Experiment gives Nd2Ti2O7 (P21) a volume of 12.25 Å³/atom (diffraction). At the r2SCAN level, layered perovskite Nd2Ti2O7 shows a V/N of 12.4 A^3/atom.
According to r2SCAN, Li2Co12P7 (P-6) has a V/N of 11.0 A^3/atom.
At the r2SCAN level, CaPu(BO3)2 (R-3) shows a V/N of 12.2 A^3/atom.
At the r2SCAN+rVV10 level, Rb2Zn2SbAs (P-6m2) shows a V/N of 30.4 A^3/atom.
According to r2SCAN+rVV10, CaHf4Se8 (R-3m) has a V/N of 25.4 A^3/atom.
At the r2SCAN+rVV10 level, Ba8IrPt3 (R-3m) shows a V/N of 43.7 A^3/atom.
According to r2SCAN, Sc2CoNi3 (R-3m) has a V/N of 13.5 A^3/atom.
At the r2SCAN level, KPtAtO6 (P312) shows a V/N of 16.4 A^3/atom.
According to r2SCAN, CaEuTi2N4 (Pmm2) has a V/N of 13.6 A^3/atom.
According to r2SCAN+U+rVV10, FeWO4Cl (P4/nmm) has a V/N of 16.4 A^3/atom.
At the r2SCAN+rVV10 level, CaYbAsCl (R3m) shows a V/N of 25.1 A^3/atom.
At the r2SCAN level, ScCo2RuC (P4/mmm) shows a V/N of 11.9 A^3/atom.